Ta2BeB (P21/m, no. 11) was studied in r2SCAN, where its V/N equals 12.0 Å³ per atom. Ti3Si (P42/n, no. 86) (no spin) was studied in r2SCAN, where its V/N equals 16.2 Å³ per atom. Within r2SCAN+rVV10, Y3Pd2 (R-3, no. 148) is found to have a V/N of 24.2 Å³ per atom. LaPd2Sb2 (P4/nmm, no. 129) was studied in r2SCAN, where its V/N equals 23.0 Å³ per atom. Ge3SiTe4 (R3m, no. 160) was studied in r2SCAN+rVV10, where its V/N equals 26.7 Å³ per atom. μ-phase Ta7Ni6 was studied in r2SCAN, where its V/N equals 14.2 Å³ per atom. Within PBEsol, ZrBeSi (P63/mmc) is found to have a V/N of 14.2 Å³ per atom. Within r2SCAN, Ca2Pd2Pb (Immm, no. 71) (no spin) is found to have a V/N of 23.5 Å³ per atom. Within PBEsol, SrAg2 (Imma) is found to have a V/N of 24.5 Å³ per atom. When it is measured, the volume is 25.57 Å³/atom (diffraction). Within r2SCAN+rVV10, ZnSO4·H2O (C2/c) is found to have a V/N of 9.6 Å³ per atom. In the lab, it shows a volume of 9.83 Å³/atom (diffraction). Cu2GaS3 (Cc, no. 9) was studied in r2SCAN+rVV10, where its V/N equals 18.0 Å³ per atom. Cu2ZnSiSeS3 (Cm, no. 8) was studied in r2SCAN, where its V/N equals 18.7 Å³ per atom.